Formula; Symmetry; System; Functional; Remark; Result; observed
ZnInGaSe₄; I4̄, No. 82; -; r2SCAN+D4; -; "lowest optical phonon at the zone centre (negative if imaginary) 70.73 cm⁻¹; mean electronic relative permittivity 6.862; long-wavelength refractive index (mean over directions) 2.620"; -
w-boron nitride; P6₃mc, No. 186; uniaxially strained by +2.4% along [11̄00]; GFN1-xTB (tight binding); -; "energy relative to the unstrained cell 8.892 meV/atom; uniaxial stress, positive in tension 19.83 GPa"; -
CdZnSSe; P6₃mc, No. 186; cell parameters taken from MgZnSSe; DFT-HSE06; -; computed band gap 2.5 eV; Cd0.5Zn0.5S0.5Se0.5 (wurtzite, P63mc): band gap = 2.43 eV (film, 300 K, optical transmission)
LaAgPdAu; Pmmm, No. 47; cell parameters taken from LaRhPdAu; DFT-PBEsol; -; "density of states within about 0.2 eV of the Fermi level 0.723 states/eV per atom; mean Fermi velocity 3.957 10⁵ m/s; Drude plasma energy (mean over directions) 4.849 eV; resistivity times mean free path, ρλ (mean over directions) 11.45 10⁻¹⁶ Ω m²"; -
lanthanum oxyselenide; P3̄m1, No. 164; -; PET-OMat-S (machine-learned potential); -; volume 21 Å³ per atom; volume = 20.44 Å³/atom (diffraction)
LiRuF₆; P312, No. 149; -; MS2; doubtful: it includes the strain energy of another functional's geometry; energy of formation -2.0 eV per atom; -
chlorine; P2₁/c, No. 14; under 4.5 GPa; GW (G₀W₀@r2SCAN); -; computed band gap 4.2 eV; -
YZn₂Ga₂; I4/mmm, No. 139; -; MACE-MPA-0 (machine-learned potential); -; "shear modulus (Hill average) 42.24 GPa; Young's modulus (Hill average) 108.4 GPa; elastic constant C11 126.9 GPa; elastic constant C12 53.86 GPa; elastic constant C13 65.20 GPa; elastic constant C33 127.2 GPa"; -
NaGeNO; Pmmn, No. 59; -; DFT-HSE06; -; computed band gap 2.8 eV; -
PtPdIn; C2/m, No. 12; +3.6% [010]/[001] shear strain; DFT-PBEsol; -; lowest optical phonon at the zone centre (negative if imaginary) 73.59 cm⁻¹; -
MoRu₂Si; P4/mmm, No. 123; -; PET-OMAD-S (machine-learned potential); -; energy of formation -0.4 eV per atom; -
spinel Fe₂PbO₄; -; -; DFT-r2SCAN; not the ground state; energy of formation -1.4 eV per atom; -
BaGeF6; R-3; -; DFT-r2SCAN; -; energy of formation -3.3 eV per atom; -
B₃N₂P; R32, No. 155; -; GFN1-xTB (tight binding); -; computed band gap 2.0 eV; -
Ag3BiS4; I-42m; -; DFT-r2SCAN; -; volume 25 Å³ per atom; -
CdHg₄Se₂Te₃; R3m, No. 160; -; DFT-PBEsol; -; computed band gap 0.0 eV; -
ruthenium disulfide; P4₂/mnm, No. 136; -; DFT (LDA); -; computed band gap 0.0 eV; RuS2 (Pa-3): band gap = 1.3 eV (indirect)
Rb₄RuO₄; C2/m, No. 12; +3.38% [100]/[010] shear strain; DFT-HSE06; -; lowest optical phonon at the zone centre (negative if imaginary) 71.01 cm⁻¹; -
Ag₂InGa; P4/mmm, No. 123; cell parameters taken from Mg₂InGa; rVV10; doubtful; mean Fermi velocity 9.802 10⁵ m/s; -
HgMg4S5; I-4m2; -; PET-MAD-S 1.6+D3(BJ) (machine-learned potential); -; lowest optical phonon at the zone centre (negative if imaginary) 33.08 cm⁻¹; -
Ag₂Bi₂S₃Se; C2, No. 5; -; TPSSh; -; computed smallest direct gap 1.119 eV; -
Ba2SrMgS4; Cmmm; -; mTASK; doubtful; mean electron mass 0.47 electron masses; -
KLaSn₂O₆; Imm2, No. 44; -; DFT (LDA); -; volume 13 Å³ per atom; -
CdPtAl₅; P4/mmm, No. 123; -; DFT (LDA); -; density of states within about 0.2 eV of the Fermi level 0.400 states/eV per atom; -
Cu2CdGeS4; I-42m; -; DFT-r2SCAN; -; bulk modulus 77 GPa; -
Li₂CsCl₃; Immm, No. 71; -; HSE06+BSE; -; "binding energy of the lowest direct exciton 0.933 eV; energy of the lowest bright exciton 5.723 eV; refractive index at 589 nm with excitons 1.742"; -
PtAu₅; C2/m, No. 12; under 8 GPa; PET-MAD-S 1.6 (machine-learned potential); -; volume 16 Å³ per atom; -
ZrCoNiSi₂; I4̄m2, No. 119; -; AM05; -; energy of formation -0.9 eV per atom; -
Cs2MgI2Cl2; I4/mmm; -; DFT-r2SCAN; without LO-TO splitting; top optical phonon 219 cm⁻¹; -
Nb4Si3GeS4; I-42m; -; rVV10; -; "density of states within about 0.4 eV of the Fermi level 0.482 states/eV per atom; shear modulus (Hill average) 67.68 GPa; Young's modulus (Hill average) 172.4 GPa; elastic constant C11 269.1 GPa; elastic constant C12 62.93 GPa; elastic constant C13 94.18 GPa"; -
Sr₂Pt₂Sn; Immm, No. 71; -; DFT-HSE06; doubtful: it includes the strain energy of another functional's geometry; energy of formation -0.9 eV per atom; -
4H-Cu; P63/mmc; -; PET-OMAD-S (machine-learned potential); -; volume 11 Å³ per atom; Cu (Fm-3m): volume = 11.81 Å³/atom (diffraction)